Calculated properties

[MACE-MPA-0 (machine-learned potential)] CaLaPdZn in F-43m: formation energy = -0.5 eV per atom
[MACE-MPA-0+D3(BJ) (machine-learned potential)] AgMn2InTe4 (silver manganese indium telluride) in I-42m, biaxial ε_∥ = -0.75%, (001) plane (remark: without LO-TO splitting): highest zone-center phonon = 184 cm⁻¹
[r2SCAN meta-GGA] fluorite-type BaBr2: lowest optical phonon at the zone centre (negative if imaginary) = 94.55 cm⁻¹, mean lattice thermal conductivity at 300 K = 1.922 W/(m K), mean lattice thermal conductivity at 300 K with a single isotope of each element = 1.928 W/(m K)
[HSE06 hybrid DFT] CsK2RbAu2P2 in Pm: lattice constant a = 6.326 Å, lattice constant b = 6.495 Å, lattice constant c = 6.425 Å, density = 4.960 g/cm³, mean distance to the nearest neighbour = 2.917 Å, β of the conventional cell = 107.4 °
[HSE06 hybrid DFT] RhTeS2 in C2/m, under biaxial strain of +2.4% in the (001) plane, other dimensions fixed (remark: without LO-TO splitting): highest zone-center phonon = 355 cm⁻¹
[r2SCAN meta-GGA] SrTe (strontium telluride) in P6_3/mmc, under 3 GPa pressure: volume = 35 Å³ per atom
[GGA-PBEsol] Sc2GaBP4 in Pm (remark: without LO-TO splitting): highest zone-center phonon = 660 cm⁻¹
[rVV10] Ti3S2Te4 in P3m1 (remark: doubtful: the average over energy may be far from the value at the Fermi level itself, and can even change the other way): density of states within about 0.2 eV of the Fermi level = 0.523 states/eV per atom
[HSE06 hybrid DFT] SrCuSb (strontium copper antimonide) in P-6m2 (remark: doubtful: it includes the strain energy of another functional's geometry): formation energy = -0.8 eV per atom
[WC] MnRuSn4 in I422: magnetic moment = 0.5 μB per atom
[GGA-PBEsol] CdLa2SiO6 in R-3, on the lattice of MgLa2SiO6: static dielectric constant = 22
[r2SCAN meta-GGA] CuAu3Sb8 (copper gold antimonide) in C2/m: mean distance from Cu to its 6 nearest neighbours = 2.677 Å, mean distance from Au to its 6 nearest neighbours = 2.783 Å
[GGA-PBEsol] ZrAgGa2 in P4/mmm, at 4.5 GPa: calculated band gap = 0.0 eV
[r2SCAN meta-GGA] Al5PSb4 in I-4: lattice constant a = 9.535 Å, lattice constant c = 6.036 Å, density = 3.952 g/cm³, mean distance to the nearest neighbour = 2.531 Å, shortest distance from Al to its first shell of neighbours = 2.404 Å, longest distance from Al to its first shell of neighbours = 2.679 Å
[GGA-PBEsol] Bi2In2S5O in P1, -2.25% biaxial strain in the (010) plane, other dimensions held: lowest optical phonon at the zone centre (negative if imaginary) = 44.48 cm⁻¹, mean electronic relative permittivity = 10.73, long-wavelength refractive index (mean over directions) = 3.276
[GGA-PBEsol] Pb2HfZrO6 (lead hafnium zirconium oxide) in P1: long-wavelength refractive index (mean over directions) = 2.470
[PET-OMat-S (machine-learned potential)] HfZrSn in I4mm: lowest optical phonon at the zone centre (negative if imaginary) = 136.0 cm⁻¹
[WC] intermetallic LuTiSn in P4/nmm: density of states within about 0.2 eV of the Fermi level = 0.911 states/eV per atom
[r2SCAN+D4] Cs3KI4 (cesium potassium iodide) in Cmmm: formation energy = -1.9 eV per atom
[DD-RSH-CAM] NiNbVO6 (nickel niobium vanadium oxide) in P1: magnetic moment = 0.2 μB per atom
[HSE06 hybrid DFT] AlB4N5 in R3m, biaxial ε_∥ = -1%, (0001) plane: calculated smallest direct gap = 5.375 eV
[HSE06 hybrid DFT] alpha-B in R-3m, +1.5% uniaxial strain along [11-20]: calculated smallest direct gap = 2.670 eV; vs expt.: B (amorphous): smallest direct gap 2.08 eV (298 K, onset of direct absorption, tentative assignment, 0.37 um film, optical absorption)
[r2SCAN meta-GGA] TaH in Cccm: volume = 10 Å³ per atom
[PBEsol+D3] chalcopyrite CdSiAs2 in I-42d, +4.5% shear strain between [110] and [001]: energy relative to the unstrained cell = 6.705 meV/atom, shear stress = 2.061 GPa
[GGA-PBEsol] GaAl3N4 (gallium aluminum nitride) in Amm2 (remark: without LO-TO splitting): highest zone-center phonon = 717 cm⁻¹
[r2SCAN meta-GGA] BeZnSe2 (beryllium zinc selenide) in Pna2_1: volume = 20 Å³ per atom
[rev-vdW-DF2] Hf2SSe3 in P-1: calculated band gap = 0.6 eV; vs expt.: Hf2SSe3 (alloy, P-3m1): band gap 1.35 eV (300 K, optical absorption edge)
[GGA-PBEsol] intermetallic Ti2Cr in Cmcm, under 4 GPa pressure: density of states within about 0.2 eV of the Fermi level = 1.384 states/eV per atom
[r2SCAN meta-GGA] Al4In4P3As5 in Cm: electron effective mass = 0.11 electron masses
[DFT-LDA] intermetallic Ba2SrNa in Cmmm, lattice fixed to that of Ba2SrCa (remark: doubtful): mean Fermi velocity = 2.899 10⁵ m/s
[HSE06 hybrid DFT] Pd3Si2 (palladium silicide) in R-3m (remark: without LO-TO splitting): highest zone-center phonon = 385 cm⁻¹
[r2SCAN meta-GGA] intermetallic TaNbWMo3 in Pm: electron-phonon coupling constant λ = 0.236, electrons' mean free path at 300 K = 19.15 nm